Q: What does HSE06 give for Ru$_3$OsP$_4$ (Pm)?
A: The theoretical band gap is 0.0 eV.

Task: estimate the r2SCAN+rVV10 result for LaC$_9$ (Amm2).
Answer: shear modulus 92 GPa and Young's modulus 221 GPa

Q: What does r2SCAN give for BiInSn$_6$Te$_8$ (Pm)?
A: The theoretical band gap is 0.0 eV.

Task: estimate the r2SCAN+rVV10 result for a (310)-oriented surface of ZnBe$_2$SeS$_2$ (Cmc2$_1$).
Answer: surface energy 0.7 J/m²

Task: estimate the r2SCAN+rVV10 result for RbAuSe (Cmcm).
Answer: shear modulus 8 GPa and Young's modulus 21 GPa

Q: What does r2SCAN give for a (01$\bar{1}$1)-oriented surface of SrMg$_2$P$_2$ (P$\bar{3}$m1)?
A: The surface energy is 0.6 J/m².

Task: estimate the HSE06 result for BP (P63mc).
Answer: theoretical least direct gap 3.82 eV
Measurements on BP (F-43m) find a smallest direct gap of 4.25 eV (film, photo- and electroreflectance).

Task: estimate the r2SCAN result for TlAg$_3$Al$_4$O$_{12}$ (Im$\bar{3}$).
Answer: volume 10 Å³ per atom

Task: estimate the HSE06 result for Ca$_2$YAl$_3$Hf$_2$O$_{12}$ (I4$_1$/acd).
Answer: theoretical band gap 6.5 eV

Task: estimate the HSE06 result for β-Ga$_2$Se$_3$.
Answer: complexity factor of the holes in HSE06 1.7, hole mass in HSE06, in the lightest direction 0.27 mₑ, hole mass in HSE06, in the heaviest direction 3.22 mₑ, least vertical distance from the holes' band to the next, near its edge, in HSE06 0.19 eV, assured complexity factor of the holes in HSE06 1.7 and assured density-of-states mass of the holes in HSE06 0.88 mₑ

Task: estimate the r2SCAN result for Ti$_3$AlN (Pm$\bar{3}$m).
Answer: energy of formation -1.0 eV per atom

Q: What does HSE06 give for CsTlBaPt$_2$Ir$_4$B$_7$N$_7$Te$_{12}$ (P3)?
A: The theoretical least direct gap is 0.41 eV.